formula, symmetry, case, method, remark, highest Γ-point phonon frequency [cm-1], measured
Zr3Ta3Mo2Si4 (zirconium tantalum molybdenum silicide), Amm2, -, MACE-MPA-0 (machine-learned potential), without LO-TO splitting, 322, -
cubic YSn3, -, "ε_[111] = -1.2%, uniaxial", GGA-PBEsol, without LO-TO splitting, 157, -
Co7FeNi8 intermetallic, Fmmm, -, MACE-MPA-0 (machine-learned potential), without LO-TO splitting, 278, -
Pb2HfRuO6 (lead hafnium ruthenium oxide), I4/m, -, MACE-MPA-0 (machine-learned potential), without LO-TO splitting, 721, -
YIn2AlO6 (yttrium indium aluminum oxide), R3, in the unit cell of ScIn2AlO6, GGA-PBEsol, without LO-TO splitting, 689, -
platinum(IV) selenide, -, "atomically thin sheet, in the unit cell of HfSe2", PET-OMAD-S (machine-learned potential), without LO-TO splitting, 237, -
CoFeN2 (cobalt iron nitride), P-4m2, "+2.4% (001) biaxial strain, out-of-plane dimension fixed", PET-OMat-S (machine-learned potential), without LO-TO splitting, 560, -
PbSrZrSnO6, P4/mmm, -, MACE-MPA-0 (machine-learned potential), without LO-TO splitting, 734, -
AlGaMgSe4 (aluminum gallium magnesium selenide), R3m, -, GGA-PBE, without LO-TO splitting, 328, -
InGa2As3 (indium gallium arsenide), Imm2, -, GFN1-xTB (tight binding), without LO-TO splitting, 253, -
Ti2MoN3 (titanium molybdenum nitride), Immm, -, PET-OMat-S (machine-learned potential), without LO-TO splitting, 535, -
cubic scandium(III) nitride, -, "ε_[001] = +1.5%, uniaxial", GGA-PBEsol, without LO-TO splitting, 315, "ScN (Fm-3m): highest zone-centre phonon = 340.7 cm⁻¹ (film, spectroscopic ellipsometry)"
zinc monoselenide, P63mc, in the unit cell of ZnS, GGA-PBE, without LO-TO splitting, 264, "unstrained ZnSe (zinc blende, F-43m): highest zone-centre phonon = 205 cm⁻¹ (powder, 300 K, Raman scattering)"
zirconium(IV) telluride, -, "atomically thin sheet, uniaxial Δa/a0 = +0.5%, with a the shortest lattice vector", GGA-PBE, without LO-TO splitting, 209, -
Ce3Ga intermetallic, Pm-3m, at p = 1.5 GPa, MACE-MPA-0 (machine-learned potential), without LO-TO splitting, 115, -
diantimony tritelluride, -, "atomically thin sheet, in-plane εxx = εyy = -3%", CHGNet 0.3.0 (machine-learned potential), without LO-TO splitting, 122, -